{"formula": "Mg(BrO3)2", "sg": "P21", "xc": "DFT-r2SCAN", "V/N [Å³/atom]": 14.5}
{"formula": "tetragonal Cs2AgHgF6", "sg": "P42/mnm, no. 136", "xc": "DFT-r2SCAN", "V/N [Å³/atom]": 18.9}
{"formula": "KFeCr2O8", "sg": "C2/m", "xc": "DFT-r2SCAN", "V/N [Å³/atom]": 15.1}
{"formula": "L10 TiIr", "xc": "DFT-r2SCAN", "V/N [Å³/atom]": 14.9, "measured": "volume = 14.74 Å³/atom (diffraction)"}
{"formula": "tetragonal PrAlSi", "sg": "I41md, no. 109", "xc": "DFT-PBE", "V/N [Å³/atom]": 22.1}
{"formula": "KCoS2", "sg": "I-4m2", "xc": "r2SCAN+rVV10", "V/N [Å³/atom]": 21.2}
{"formula": "monoclinic PbAc2MnO6", "sg": "P21/c, no. 14", "xc": "DFT-HSE06", "V/N [Å³/atom]": 14.8}
{"formula": "β-NaFeO2-type LiFeO2", "xc": "DFT-PBE", "V/N [Å³/atom]": 11.2}
{"formula": "monoclinic AgCuO2", "sg": "P21/c, no. 14", "xc": "DFT-r2SCAN", "V/N [Å³/atom]": 11.6, "measured": "volume = 11.88 Å³/atom (diffraction)"}
{"formula": "triclinic CsMnAu5Zn2", "sg": "P1, no. 1", "xc": "DFT-r2SCAN", "V/N [Å³/atom]": 22.8}
{"formula": "monoclinic KH4F5", "sg": "C2/m, no. 12", "xc": "r2SCAN+rVV10", "V/N [Å³/atom]": 10.8}
{"formula": "Mg2FeSnO6", "sg": "R3", "xc": "r2SCAN+U", "V/N [Å³/atom]": 10.6}
{"formula": "trigonal Gd2Y3P4", "sg": "P-3m1, no. 164", "xc": "r2SCAN+rVV10", "V/N [Å³/atom]": 24.4}
{"formula": "rhombohedral CeLuNp2O6", "sg": "R3, no. 146", "xc": "DFT-r2SCAN", "V/N [Å³/atom]": 15.7}
{"formula": "hexagonal Y3HgGa5", "sg": "P-62m, no. 189", "case": "nonmagnetic calculation", "xc": "DFT-r2SCAN", "V/N [Å³/atom]": 21.5}
{"formula": "monoclinic Co2NiB3", "sg": "P21/m, no. 11", "xc": "DFT-r2SCAN", "V/N [Å³/atom]": 7.7}
{"formula": "Pd2IBrCl2", "sg": "Pc", "xc": "r2SCAN+rVV10", "V/N [Å³/atom]": 25.2}
{"formula": "tetragonal ThCu2Sn2", "sg": "P4/nmm, no. 129", "xc": "DFT-r2SCAN", "V/N [Å³/atom]": 20.8}
{"formula": "AcOs2P2", "sg": "I4/mmm", "xc": "DFT-PBE", "V/N [Å³/atom]": 19.1}
{"formula": "monoclinic Li2CO3", "sg": "C2, no. 5", "xc": "DFT-r2SCAN", "V/N [Å³/atom]": 10.0, "measured": "Li2CO3 (C2/c): volume = 9.88 Å³/atom (diffraction)"}
{"formula": "monoclinic Ag2ScAlO4", "sg": "C2/c, no. 15", "xc": "DFT-PBE", "V/N [Å³/atom]": 12.7}
{"formula": "monoclinic Ra3AsI3", "sg": "Cc, no. 9", "xc": "r2SCAN+rVV10", "V/N [Å³/atom]": 42.3}
{"formula": "triclinic CdFe(CO3)2", "sg": "P-1, no. 2", "xc": "r2SCAN+U", "V/N [Å³/atom]": 10.6}
{"formula": "GdRuAl4Ge2", "sg": "R-3m", "xc": "DFT-r2SCAN", "V/N [Å³/atom]": 19.2}